B3LYP gives LiBC4As4 (No. 215) a theoretical smallest valence-to-conduction band gap at the same k-point of 4.048 eV, an isotropic shear modulus μ (Hill approximation) of 1.83 GPa, a modulus of elasticity (Hill average) of 5.17 GPa, an elastic stiffness coefficient c11 of 12.28 GPa, an elastic stiffness coefficient c12 of 8.99 GPa and an elastic stiffness coefficient c44 of 1.96 GPa.

r2SCAN gives AlKSi (No. 194) a theoretical smallest valence-to-conduction band gap at the same k-point of 0.967 eV.

DD-r²SCANH gives ordered Ga0.75Al0.25N (No. 156) ((0001) biaxial strain, ε = -2.4%) a theoretical smallest valence-to-conduction band gap at the same k-point of 4.256 eV. In the lab, Ga0.75Al0.25N (alloy, P63mc) shows a band gap of 3.95 eV (film, 106 nm, 300 K, spectroscopic ellipsometry).

optPBE-vdW gives ordered AlP0.75Sb0.25 (No. 38) a theoretical smallest valence-to-conduction band gap at the same k-point of 0.672 eV.

B1WC predicts that Cd2SeTe (P-4m2) has a theoretical smallest valence-to-conduction band gap at the same k-point of 1.249 eV.

r²SCAN0 gives Sb2Se2Te (R3m) (+1% uniaxial strain along [0001], other dimensions held) (remark: doubtful: the step to a band edge, which was taken from another method's bands, may not hold here) a theoretical smallest valence-to-conduction band gap at the same k-point of 0.947 eV.

r2SCAN gives ordered AlAs0.6Sb0.4 (No. 44) (constrained to the Ga5As3Sb2 lattice) a theoretical smallest valence-to-conduction band gap at the same k-point of 1.033 eV.

mBJ predicts that KRbMg3GeP4 (P2) (-1.2% uniaxial strain along [001]) has a theoretical smallest valence-to-conduction band gap at the same k-point of 2.106 eV.

r²SCAN+SOC predicts that PbHg3S3Te (No. 31) has a theoretical smallest valence-to-conduction band gap at the same k-point of 0.935 eV.

r2SCAN predicts that Zn4Be4S5Se3 (No. 156) has a theoretical smallest valence-to-conduction band gap at the same k-point of 2.668 eV.

HSE06 gives Ca6ZrSe8 (Fm-3m) (-2.25% biaxial strain in the (001) plane) a theoretical smallest valence-to-conduction band gap at the same k-point of 2.477 eV, a total energy per atom referenced to zero strain of 10.11 meV atom⁻¹ and an average in-plane stress (σ_xx + σ_yy)/2 (tensile > 0) of -2.777 GPa.

HSE06 predicts that CdMg2O3 (No. 187) has a theoretical smallest valence-to-conduction band gap at the same k-point of 2.621 eV.

DSH predicts that Zn4BeS3Se2 (No. 160) has a theoretical smallest valence-to-conduction band gap at the same k-point of 3.345 eV.

PBEsol predicts that IrCsS2 (No. 194) has a theoretical smallest valence-to-conduction band gap at the same k-point of 1.272 eV.

HISS gives Cd3Hg2SeTe4 (R3m) (-2.4% biaxial strain in the (10-10) plane, other dimensions held) a theoretical smallest valence-to-conduction band gap at the same k-point of 1.029 eV, a total energy per atom referenced to zero strain of 13.29 meV atom⁻¹ and an average in-plane stress (σ_xx + σ_yy)/2 (tensile > 0) of -2.783 GPa.

sX-LDA predicts that ordered CdS0.2Se0.8 (No. 160) has a theoretical smallest valence-to-conduction band gap at the same k-point of 1.237 eV.

GLLB-SC gives HfMgN2 (No. 166) (-0.5% [0001] uniaxial strain) a theoretical smallest valence-to-conduction band gap at the same k-point of 3.820 eV.

TM gives wurtzite GaN (P63mc) (+2% biaxial strain in the (10-10) plane, other dimensions held) a theoretical smallest valence-to-conduction band gap at the same k-point of 1.532 eV. In the lab, unstrained GaN (2H, P63mc) shows a band gap of 3.39 eV (300 K).

HSE06 gives Pb3GeS4 (Amm2) a theoretical smallest valence-to-conduction band gap at the same k-point of 1.593 eV.

SOGGA11-X predicts that AgAuCl4 (C2/c) (+1% biaxial strain in the (001) plane) has a theoretical smallest valence-to-conduction band gap at the same k-point of 3.816 eV.

LDA gives MgAsO3 (No. 148) a theoretical smallest valence-to-conduction band gap at the same k-point of 2.357 eV.

PBEsol gives TiSi5C6 (No. 156) a theoretical smallest valence-to-conduction band gap at the same k-point of 1.220 eV.

rSCAN predicts that BeMgSi2As4 (No. 82) has a theoretical smallest valence-to-conduction band gap at the same k-point of 1.460 eV.

PBEsol predicts that AlBAs2 (No. 115) ((001) biaxial strain, ε = +0.5%) has a theoretical smallest valence-to-conduction band gap at the same k-point of 0.576 eV.